Calculated properties

Q: What does r2SCAN meta-GGA give for the (110) surface of Ti2CuSb3 in P-4m2?
A: The adsorption energy of H by r2SCAN is -0.30 eV, the adsorption energy of OH by r2SCAN is -0.953 eV and the adsorption energy of H less that of OH by r2SCAN is 0.66 eV.

Task: estimate the r2SCAN meta-GGA result for the (0001) surface of SrBi₂O₆ in P3̄1m, no. 162.
Answer: adsorption energy of H2O on a metal or metalloid ion -1.07 eV, adsorption energy of NH3 on a metal or metalloid ion -0.95 eV and adsorption energy of H2O on a metal or metalloid ion less that of NH3 -0.13 eV

Q: What does r2SCAN meta-GGA give for FeNi₇ in P4/mmm, no. 123?
A: The largest atomic moment is 3.12 μB, the magnetisation is 1.09 T, the size of the spin polarisation at Fermi level is 72 % and the lead of parallel spins over the best other order is 35 meV per magnetic atom.

Task: estimate the HSE06 hybrid DFT result for ScInS₂ in R3̄m, no. 166.
Answer: volume 22.8 Å³/atom

Task: estimate the r2SCAN meta-GGA result for Cu₁₃Ga₂ in P1̄, no. 2.
Answer: volume 11.8 Å³/atom

Task: estimate the rev-vdW-DF2 result for Nb₃SeI₃Br₄ in P3m1, no. 156.
Answer: formation energy -0.83 eV/atom

Q: What does r2SCAN meta-GGA give for ordered Hf₀.₅Zr₁.₅C in P3̄m1, no. 164?
A: The density is 7.69 g/cm³, the energy above competing phases is 54 meV/atom, the cohesive energy is 7.15 eV/atom and the states at Fermi level is 0.55 per eV per atom.

Task: estimate the PET-MAD, on structures that it relaxed and DFT didn't result for the (011̄5) surface of Fe₂Co₂Al in R3̄m, no. 166 (remark: on (01−15), O next to Fe, H to Co and Fe).
Answer: energy of H2O's fragments side by side by a learned potential, which relaxed the structures -1.52 eV

Q: What does QSGW with the vertex give for YBiTe3 in R3m?
A: The band gap by QSGW with the vertex is 1.40 eV and the least direct gap by QSGW with the vertex is 1.40 eV.

Q: What does r2SCAN meta-GGA give for the (5 1 0) surface of Fe₁₃Ge₂ in C2/m, no. 12?
A: The surface energy is 2.31 J/m2.

Task: estimate the r2SCAN, against HSE06's band edges result for a vanadium-on-bismuth substitution in Bi₃Al₅O₁₂ in Ia3̄d, no. 230.
Answer: defect's donor level, below the conduction-band bottom 3.24 eV, defect's acceptor level, above the valence-band top 2.76 eV and defect's deepest level, from the nearer band edge 1.60 eV

Task: estimate the a Pourbaix diagram (r2SCAN, with tabulated energies of ions and oxides) result for gamma-TiCu (pH: 7).
Answer: driving force to decompose in water at pH 7 and 1.23 V 5.14 eV per atom, share of its atoms other than O and H that dissolve or leave as gas at pH 7 and 1.23 V 0.00 % and volume of the solids with oxygen that it turns into at pH 7 and 1.23 V, over its own 1.9